[PET-MAD-S 1.6 (machine-learned potential)] Ge10SnSi3C2 (Cm, no. 8): atomic volume = 19.7 A^3/atom
[PET-OMat-S (machine-learned potential)] CdHgAs4 (F222, no. 22): atomic volume = 27.1 A^3/atom
[hybrid DFT (HSE06)] Nb2Co2GaAs (I-42d, no. 122): atomic volume = 14.9 A^3/atom
[DFT (PBEsol)] FeCo2Ni4 (Cm, no. 8): atomic volume = 10.5 A^3/atom
[r2SCAN+D3(BJ)] SiSbTe3 (R-3, no. 148): atomic volume = 32.4 A^3/atom
[SevenNet-0 (machine-learned potential)] L10 AuCu (P4/mmm, no. 123): atomic volume = 15.0 A^3/atom; vs measured: volume 14.39 Å³/atom (diffraction)
[MACE-MPA-0 (machine-learned potential)] Hg4Mg6S2TeSe7 (Pm): atomic volume = 28.5 A^3/atom
[MS-PBEl] ZrW2Cr2MoN6 (P312): atomic volume = 9.9 A^3/atom
[SOGGA] Sr2SbBr (I41/amd): atomic volume = 34.5 A^3/atom
[SevenNet-0 (machine-learned potential)] Co6PdNi (P3m1, no. 156): atomic volume = 11.6 A^3/atom
[hybrid DFT (HSE06)] Ta4V4FeCo3 (P422, no. 89): atomic volume = 13.8 A^3/atom
[DFT (PBEsol)] TaNb4Fe (C2/m, no. 12): atomic volume = 16.3 A^3/atom
[hybrid DFT (HSE06)] Ni4CuRhAl8 (Cmmm, no. 65): atomic volume = 13.8 A^3/atom
[rVV10] PdSe6I2 (P-1, no. 2): atomic volume = 29.2 A^3/atom
[PET-OMat-S (machine-learned potential)] WPt5 (Cmmm, no. 65): atomic volume = 15.6 A^3/atom
[DFT (PBEsol)] Zr2Nb3MoN6 (Amm2): atomic volume = 10.7 A^3/atom
[r2SCAN+rVV10] AgC2S2O6F6 (silver(II) triflate) (P-1, no. 2): atomic volume = 13.2 A^3/atom; vs measured: volume 13.86 Å³/atom (293 K, diffraction)
[DFT (r2SCAN)] FeTa2O6 (iron(II) tantalate) (C2/m, no. 12): atomic volume = 12.3 A^3/atom; vs measured: FeTa2O6 (P42/mnm): volume 11.52 Å³/atom (diffraction)
[DFT (PBEsol)] Ti2Nb3MoSi2 (C2, no. 5): atomic volume = 15.4 A^3/atom
[SevenNet-0 (machine-learned potential)] Y2CdMgAs2O2 (P-4m2, no. 115): atomic volume = 19.0 A^3/atom
[PET-OMat-S (machine-learned potential)] Ta2V2CrMn (P4mm, no. 99): atomic volume = 14.2 A^3/atom
[DFT (PBEsol)] Hf2IrSi2 (Immm, no. 71): atomic volume = 16.0 A^3/atom
[hybrid DFT (HSE06)] Yb4H4BrCl3 (I4mm): atomic volume = 18.7 A^3/atom
[PET-OMat-S (machine-learned potential)] Co2Pt2Ni7 (C2/m): atomic volume = 11.8 A^3/atom